Simulation summary

## tetragonal Cd1 Pb3 Se4 (P4/mmm, tetragonal), -4.5% uniaxial strain along [110]
r2SCAN results
lattice constant a: 4.230 Å
lattice constant c: 12.12 Å
density: 8.050 g/cm³
mean distance to the nearest neighbour: 2.888 Å
shortest distance from Cd to its first shell of neighbours: 2.844 Å
longest distance from Cd to its first shell of neighbours: 3.067 Å

## Sn3GeSe4 (R3m), +0.5% uniaxial strain along [0001]
r2SCAN results
lattice constant a: 8.391 Å
lattice constant c: 10.68 Å
density: 5.694 g/cm³
mean distance to the nearest neighbour: 2.727 Å
shortest distance from Ge to its first shell of neighbours: 2.613 Å
longest distance from Ge to its first shell of neighbours: 2.613 Å

## NbF4 (I4/mmm), +2% biaxial strain in the (001) plane
r2SCAN+D3(BJ) results
lattice constant a: 4.156 Å
lattice constant c: 7.898 Å
density: 4.112 g/cm³
mean distance to the nearest neighbour: 1.953 Å
shortest distance from Nb to its first shell of neighbours: 1.869 Å
longest distance from Nb to its first shell of neighbours: 2.078 Å
measured: unstrained NbF4 (tetragonal SnF4 type, I4/mmm): a = 4.08, c = 8.16 Å (X-ray diffraction); unstrained NbF4 (tetragonal, I4/mmm): density 4.01 g/cm³ (298 K)

## Rh8Au (I4/mmm), -3% biaxial strain in the (001) plane
r2SCAN results
lattice constant a: 7.915 Å
lattice constant c: 3.950 Å
density: 13.69 g/cm³
mean distance to the nearest neighbour: 2.595 Å
shortest distance from Au to its first shell of neighbours: 2.674 Å
longest distance from Au to its first shell of neighbours: 2.752 Å

## orthorhombic B2 Co1 Mn1 (Pmc2_1, orthorhombic), at 6 GPa
r2SCAN results
lattice constant a: 2.962 Å
lattice constant b: 3.948 Å
lattice constant c: 5.366 Å
density: 7.170 g/cm³
mean distance to the nearest neighbour: 1.947 Å

## monoclinic Cd1 Pb2 Se4 Zn1 (Pm, monoclinic)
HSE06 results
lattice constant a: 6.630 Å
lattice constant b: 4.216 Å
lattice constant c: 9.194 Å
density: 5.869 g/cm³
mean distance to the nearest neighbour: 2.613 Å
β of the conventional cell: 90.56 °

## cubic Mo2 O7 Y2 (Fd-3m, cubic), at 10 GPa
r2SCAN results
lattice constant a: 10.12 Å
density: 6.173 g/cm³
mean distance to the nearest neighbour: 2.053 Å
shortest distance from O to its first shell of neighbours: 2.002 Å
longest distance from O to its first shell of neighbours: 2.191 Å
change in volume: -4.444 %
measured: Mo2 O7 Y2 (Fd-3m) at ambient pressure: a = 10.23 Å (diffraction)

## Zn2Si2PSb2As (C2), +1.5% biaxial strain in the (001) plane
HSE06 results
lattice constant a: 12.86 Å
lattice constant b: 5.920 Å
lattice constant c: 5.697 Å
density: 4.601 g/cm³
mean distance to the nearest neighbour: 2.418 Å
shortest distance from Si to its first shell of neighbours: 2.307 Å

## Ta7Ni (I4/mmm), at 3 GPa
r2SCAN results
lattice constant a: 4.542 Å
lattice constant c: 13.13 Å
density: 16.25 g/cm³
mean distance to the nearest neighbour: 2.782 Å
shortest distance from Ni to its first shell of neighbours: 2.775 Å
longest distance from Ni to its first shell of neighbours: 2.775 Å

## monoclinic Ag2 Cd2 Ga1 In1 (Pm, monoclinic), +2.4% biaxial strain in the (001) plane
r2SCAN results
lattice constant a: 5.672 Å
lattice constant b: 3.151 Å
lattice constant c: 6.909 Å
density: 8.423 g/cm³
mean distance to the nearest neighbour: 2.845 Å
shortest distance from Cd to its first shell of neighbours: 2.888 Å

## orthorhombic Al2 As2 Ga1 P1 (Imm2, orthorhombic)
PBEsol results
lattice constant a: 3.961 Å
lattice constant b: 11.88 Å
lattice constant c: 5.601 Å
density: 3.836 g/cm³
mean distance to the nearest neighbour: 2.397 Å
shortest distance from Al to its first shell of neighbours: 2.369 Å

## monoclinic Hf3 S5 Se5 Ti2 (Cm, monoclinic), -3% biaxial strain in the (010) plane
r2SCAN+D3(BJ) results
lattice constant a: 13.28 Å
lattice constant b: 3.645 Å
lattice constant c: 13.38 Å
density: 6.085 g/cm³
mean distance to the nearest neighbour: 2.485 Å
shortest distance from Se to its first shell of neighbours: 2.469 Å